When GaP (F-43m) is measured, the band gap is 2.25 eV (p-type). At the HSE06@PBE level, zinc-blende GaP [F-43m] shows a calculated widest gap near the Fermi level of 2.336 eV and a calculated gap between filled and empty levels of 2.336 eV.
At the r²SCAN level, Mg2ZnSi2GeP6 [Cm] (remark: doubtful: the average over energy may be far from the value at the Fermi level itself, and can even change the other way) shows a density of states within about 0.4 eV of the Fermi level of 0.171 states/eV per atom.
According to r2SCAN+rVV10, an Ag2Ni3Sn2(010) slab [Cm] (10.0 Å film) (remark: doubtful: it includes the strain energy of another functional's geometry) has a surface energy of 1.4 J/m2.
At the GGA-PBE level, a La2Sb(100) slab [I4/mmm] (4.7 Å film) shows a density of states within about 0.2 eV of the Fermi level of 1.893 states/eV per atom.
In the lab, undoped Si3N4 (amorphous) shows a band gap of 5.0 eV (298 K). According to HSE, a neutral native N interstitial in willemite-II Si3N4 (28-atom cell) has a calculated widest gap near the Fermi level of 2.005 eV, a calculated gap between filled and empty levels of 1.737 eV, a net spin moment of the cell of 1 μB and a largest spin moment on one atom of 0.382 μB.
According to WC, a sheet of HfZrP2Cl2 has a calculated band gap of 1.2 eV.
Experimentally, bulk SrSiN2 (P21/c) has a band gap of 4.2 eV (powder, diffuse reflectance). At the HSE06@PBE level, a SrSiN2(010) slab [P2_1/c] (7.3 Å film) shows a calculated smallest direct gap of 3.074 eV.
At the PET-OMat-S (machine-learned potential) level, the (110) surface of zinc-blende AlAs [F-43m] (16.2 Å film) shows a surface energy of 0.7 J/m2.